Q: What does RPA@r2SCAN give for NiCoPd2Ge2 (#115)?
A: The formation energy per atom is -0.37 eV/atom.

Task: estimate the SevenNet-l3i5 (machine-learned potential) result for MoTiTa2Si4 (#25) (under uniaxial strain of -1% in the [010] direction).
Answer: strain energy Es 0.689 meV/atom and uniaxial stress (+ tensile, − compressive) -1.387 GPa

Task: estimate the PBEsol result for HfGa2MgN4 (#10) (at the lattice parameters of MgSc2HfN4).
Answer: photon energy at which the absorption coefficient reaches 10 μm⁻¹ 2.759 eV, reflectivity at 589 nm 29.35 %, refractive index at 589 nm 3.361, optical extinction coefficient at a wavelength of 589 nm 0.104, refractive index at 193 nm 2.509 and optical extinction coefficient at a wavelength of 193 nm 1.868

Q: What does MGGAC give for LiAsO2 (#129)?
A: The hole effective mass (harmonic mean over directions) is 0.475 m₀ and the median ħω of optical transitions is 4.569 eV.

Task: estimate the r2SCAN result for RhMgCa2O6 (#148).
Answer: D_calc 4.401 g/cc, average distance from each atom to its closest neighbor 2.011 Å, lattice parameter along the a axis 5.504 Å, cell length c 13.09 Å and mean bond length between the Ca site and its 12 nearest neighbours 2.743 Å

Q: What does PBEsol give for BaGe2 (#191)?
A: The bulk modulus is 43 GPa.

Q: What does r2SCAN give for Ga5P4Sb (R3m) (remark: doubtful: the gap is so narrow that the bands may be inverted)?
A: The hole effective mass (harmonic mean over directions) is 0.200 m₀.

Task: estimate the PBEsol+SOC result for Zr2CoSb (P21/m).
Answer: density of electronic states g(E) within roughly 0.2 eV on either side of the Fermi level 0.795 states/eV per atom

Task: estimate the vdW-DF-cx result for TiNiCl6 (P-31m).
Answer: hole effective mass (harmonic mean over directions) 1.285 m₀ and largest single-site spin moment (m_max) 1.339 Bohr magnetons

Q: What does HSE06 give for Sr2BiNbO6 (C2/m)?
A: The D_calc is 6.472 g/cc, the average distance from each atom to its closest neighbor is 2.123 Å, the lattice parameter along the a axis is 10.13 Å, the unit-cell parameter b is 5.914 Å, the cell length c is 5.955 Å and the angle β between the conventional lattice vectors a and c is 124.4 °.

Q: What does PBEsol give for Ga2SrAsPO7 (#146) (remark: doubtful)?
A: The hole effective mass (harmonic mean over directions) is 7.658 m₀.

Task: estimate the BEEF-vdW result for Sn2Au5Cu5 (#3) (at 10 GPa).
Answer: calculated band gap 0.00 eV

As measured, unstrained PtBaGe (P213) has a volume of 25.59 Å³/atom (diffraction).
Q: What does r2SCAN give for PtBaGe (#198) (-1% (001) biaxial strain)?
A: The mean atomic volume is 25.9 Å³/atom.

Task: estimate the PET-OMat-S (machine-learned potential) result for Rh5Ni2 (I4/mmm) (at 4 GPa).
Answer: mean atomic volume 13.0 Å³/atom

Q: What does OFR2 give for RhIr3La2Ge4 (#115) (at 5 GPa)?
A: The density of electronic states g(E) within roughly 0.2 eV on either side of the Fermi level is 0.552 states/eV per atom.

Task: estimate the r2SCAN result for Al2SSe2 (I41md) (-2.4% uniaxial strain along [110]).
Answer: average electron effective mass 0.42 m₀